formula & space group & case & method & remark & electron affinity χ [eV] & experiment \\
\hline
CaZn2Sb2 & - & (10-11) film, about 14 Å thick, with Cd for the outermost Zn & vdW-DF-cx & - & 3.38 & - \\
rocksalt sodium chloride & - & (001) face, 11.2 Å film & LDA & - & 1.37 & NaCl (rock salt, Fm-3m): electron affinity 0.5 eV (single crystal, from lowering of Na work function at Na colloids in NaCl, photoconductivity versus photoemission threshold) \\
β-GaSe & P63/mmc & sheet, 1 layer & PBEsol+D3(BJ)+SOC & - & 3.86 & GaSe (phase not stated): electron affinity 3.35 eV \\
orthorhombic KNaTe & Pnma & (001) face, 9.2 Å film & r²SCAN & - & 1.23 & - \\
Y2ScAlO6 & P-6m2 & (11-20) surface, 7.0 Å film & r²SCAN & - & 1.63 & - \\
orthorhombic Cs$_{2}$NF & Imm2 & (100) face, 7.4 Å film & PBEsol & - & 3.43 & - \\
cristobalite-type aluminum phosphate & I-4 & (100) face, 10.2 Å film & PBE & - & 4.53 & - \\
rhombohedral GeCrTe$_{3}$ & R-3 & sheet, 1 layer & LDA & - & 4.82 & - \\
diamond cubic Si & Fd-3m & (111) surface, 9.5 Å film, hydrogen-capped & HSEsol & - & 3.51 & - \\
tetragonal Mg$_{2}$SSe & P4/mmm & (110) face, 8.0 Å film & PBEsol & - & 3.23 & - \\
HfO2 & P42/nmc & (100) surface, 3.6 Å film & HSE06@PBE & - & 1.72 & HfO2 (phase not stated): electron affinity 2.7 eV \\
wurtzite GaP & P63mc & (11-20) surface, 7.7 Å film & HSE06@PBE & - & 3.54 & GaP (F-43m): electron affinity 3.8 eV \\
rhombohedral Ag$_{3}$AuS$_{2}$ & R32 & (0001) face, 5.5 Å film & HSE06@PBE & - & 4.43 & - \\
orthorhombic Ge$_{2}$N$_{2}$O & Imm2 & (110) face, 11.8 Å film & PBE & - & 5.12 & - \\
MgZnSSe & P3m1 & (11-20) surface, 4.1 Å film & PBEsol+D3(BJ) & - & 3.22 & - \\
InGaSSe & - & Zn substituting for Ga in a sheet, 1 in 9 & HSE06 & doubtful & 5.53 & - \\
tetragonal lithium hexafluorotitanate (Li$_{2}$TiF$_{6}$) & P4$_{2}$/mnm & (001) face, 4.5 Å film & r2SCAN+D3(BJ)-ATM & - & 3.64 & - \\
rutile germanium dioxide & - & (001) face, 7.2 Å film & r²SCAN & - & 6.13 & - \\
rhombohedral Zn$_{5}$S$_{3}$Se$_{2}$ & R3m & (11-20) face, 5.9 Å film & PBE & - & 3.64 & - \\
CaMgS2 & R-3m & (10-10) surface, 6.7 Å film & PBE & - & 3.25 & - \\
tetragonal zircon bismuth vanadate & - & (110) face, 7.8 Å film & PBE+U & - & 4.97 & - \\
zincblende TlBi & - & (110) face, 4.8 Å film & PBEsol & - & 3.89 & - \\
α-tin monoxide & P4/nmm & sheet, 2 layers & LDA & - & 3.95 & SnO (P4/nmm): electron affinity 3.8 eV (printed film about 4 nm thick, UPS) \\
Ga2NAs & - & (11-20) film, about 7 Å thick (on the ordered crystal's own axes), with P for the outermost As & PBEsol & - & 4.48 & - \\
monoclinic InAl$_{2}$GaAs$_{3}$Sb & Cm & (010) face, 4.2 Å film & PBEsol & - & 3.73 & - \\
CdHgSe2 & P3m1 & (11-20) surface, 4.3 Å film & PBEsol & - & 3.92 & - \\
CuPt-ordered In2AsSb & R3m & (11-20) surface, 6.7 Å film & PBEsol & - & 4.55 & - \\
NbMoReS6 & Cm & sheet, 2 layers & r2SCAN+D3(BJ)-ATM & doubtful & 4.66 & - \\
zircon-type hafnium silicate & - & (110) face, 9.4 Å film & r²SCAN & - & 3.34 & - \\
zincblende aluminum arsenide & - & (110) face, 14.1 Å film & HSEsol & - & 4.35 & AlAs (F-43m): electron affinity 3.5 eV (300 K) \\
SnS & Pnma & (010) surface, 4.0 Å film & HSE06@PBE & - & 3.74 & SnS (Pnma): electron affinity 3.65 eV (single crystal, 300 K, XPS and IPES) \\
rhombohedral MgZnO$_{2}$ & R-3m & (11-20) face, 9.0 Å film & HSE06@PBE & - & 3.33 & - \\